- GaNbC2 (P63mc): PBEsol (remark: doubtful: the gap is so narrow that the bands may be inverted) electron effective mass 0.34 m₀
- L10 NiFe (P4/mmm): MACE-MPA-0 (machine-learned potential) bulk modulus K 180 GPa
- Fe-Pd compound FePd (Pm-3m): PBEsol (remark: not the ground state; doubtful: it includes the strain energy of another functional's geometry) energy per atom referenced to the CuPt-type structure 62.71 meV atom⁻¹
- YScIn2N4 (yttrium scandium indium nitride) (Cm), +2% biaxial strain in the (100) plane: PBE strain-induced change in total energy 10.98 meV atom⁻¹, average in-plane stress (σ_xx + σ_yy)/2 (tensile > 0) 6.651 GPa
- Ba2LuNbO6 (Fm-3m): PBE cell length a 8.432 Å, ρ_calc 7.075 g/cm^3, average nearest-neighbor distance ⟨d_NN⟩ 2.225 Å
- CuP2SbSe6 (P-31c): PET-OMat-S+D3(BJ) (machine-learned potential) cell volume per atom 23 Å3/atom
- Hf4CN2 (I-4m2), -2.25% uniaxial strain along [110], other dimensions held: r2SCAN density of states within about 0.2 eV of the Fermi energy 0.512 states/eV per atom, strain-induced change in total energy 8.107 meV atom⁻¹, σ (uniaxial, tension positive) -8.814 GPa
- SnPbSi6 (tin lead silicide) (P-42m), on the lattice of SnGeSi6: GFN1-xTB (tight binding) lowest optical phonon frequency at Γ (imaginary shown as negative) -39.39 cm^-1
- CrTaC2 (chromium tantalum carbide) (R-3m), spins ferromagnetic: LDA density of states within about 0.4 eV of the Fermi energy 0.656 states/eV per atom, spin polarization near the Fermi level 32.64 %, largest local magnetic moment (spin contribution) 1.129 Bohr magnetons
- YScO3 (yttrium scandium oxide) (R32): LDA cell volume per atom 13 Å3/atom
- GaN, sheet: HSE06@PBE theoretical bandgap energy 3.6 eV
- KInHf2O6 (P4/mmm): SevenNet-0 (machine-learned potential) cell volume per atom 14 Å3/atom
- Pt3TeSe5 (P3m1): PBE+D3(BJ) cell volume per atom 20 Å3/atom
- ZrGe2SiO8 (Cmm2): PBEsol ρ_calc 5.513 g/cm^3, average nearest-neighbor distance ⟨d_NN⟩ 1.854 Å, cell length a 6.262 Å, unit cell dimension b 6.418 Å, cell length c 5.883 Å, avg. NN distance at the Zr site (6 neighbors) 2.051 Å
- M'-type LuTaO4, +3% biaxial strain in the (001) plane: LAK cell volume per atom 13 Å3/atom; vs measured: unstrained LuTaO4 (P2/c): volume 11.92 Å³/atom (diffraction)
- RuSi (ruthenium silicide) (F-43m): PW91 theoretical minimum direct energy gap 0.404 eV; vs measured: RuSi (P213): band gap 0.26 eV (electrical transport)